Within SevenNet-0 (machine-learned potential), AlAg₇ in Fmmm (remark: without LO-TO splitting) is found to have a highest-frequency Γ mode without LO–TO splitting of 193 cm^-1.

BeAg2PbS4 in I-42m was studied in PET-MAD-S 1.6 (machine-learned potential) (remark: without LO-TO splitting), where its highest-frequency Γ mode without LO–TO splitting equals 569 cm^-1.

Within PET-MAD-S 1.6 (machine-learned potential), Y2ZnSb4 in P-4m2 (remark: without LO-TO splitting) is found to have a highest-frequency Γ mode without LO–TO splitting of 185 cm^-1.

ZnFe₆Si in P6̄m2 was studied in PET-OMat-S (machine-learned potential) (remark: without LO-TO splitting), where its highest-frequency Γ mode without LO–TO splitting equals 326 cm^-1.

When unstrained ZnSe (zinc blende, F-43m) is measured, the highest zone-centre phonon is 205 cm⁻¹ (powder, 300 K, Raman scattering). ZnSe in P6₃mc (-1.6% [112̄0] uniaxial strain) was studied in DFT (PBEsol) (remark: without LO-TO splitting), where its highest-frequency Γ mode without LO–TO splitting equals 247 cm^-1.

Sn₃Ga₅ in P4/mmm was studied in DFT (PBEsol) (remark: without LO-TO splitting), where its highest-frequency Γ mode without LO–TO splitting equals 134 cm^-1.

Within MACE-MPA-0 (machine-learned potential), MnScNa₂O₄ in P2/m (remark: without LO-TO splitting) is found to have a highest-frequency Γ mode without LO–TO splitting of 527 cm^-1.

SrScNi2Ga2 in P-3m1 was studied in HSE06 hybrid DFT (remark: without LO-TO splitting), where its highest-frequency Γ mode without LO–TO splitting equals 246 cm^-1.

Within DFT (PBEsol), CrW₄Nb₅ in P4/mmm (remark: without LO-TO splitting) is found to have a highest-frequency Γ mode without LO–TO splitting of 269 cm^-1.

Within PET-OMat-S+D3(BJ) (machine-learned potential), Fe₄Si₃Ge₃ in C222 (remark: without LO-TO splitting) is found to have a highest-frequency Γ mode without LO–TO splitting of 449 cm^-1.

TlCu₆Pt in P6̄m2 was studied in PET-OMat-S (machine-learned potential) (remark: without LO-TO splitting), where its highest-frequency Γ mode without LO–TO splitting equals 212 cm^-1.

Within DFT (PBEsol), Cu₄AgSc in F4̄3m (remark: without LO-TO splitting) is found to have a highest-frequency Γ mode without LO–TO splitting of 329 cm^-1.

As measured, C2N2Se3 (Pnma) has a highest zone-centre phonon of 2130 cm⁻¹ (powder, ATR FT-IR). C₂N₂Se₃ in Pnma was studied in r²SCAN+D3(BJ) (remark: without LO-TO splitting), where its highest-frequency Γ mode without LO–TO splitting equals 2186 cm^-1.

Within SevenNet-0 (machine-learned potential), BaCsH₃ in Pm3̄m (remark: without LO-TO splitting) is found to have a highest-frequency Γ mode without LO–TO splitting of 699 cm^-1.

Au₂KAsO₄ in I222 was studied in MACE-MPA-0 (machine-learned potential) (remark: without LO-TO splitting), where its highest-frequency Γ mode without LO–TO splitting equals 688 cm^-1.

In₅BN₅P in Cm was studied in PET-MAD-S 1.6 (machine-learned potential) (remark: without LO-TO splitting), where its highest-frequency Γ mode without LO–TO splitting equals 1112 cm^-1.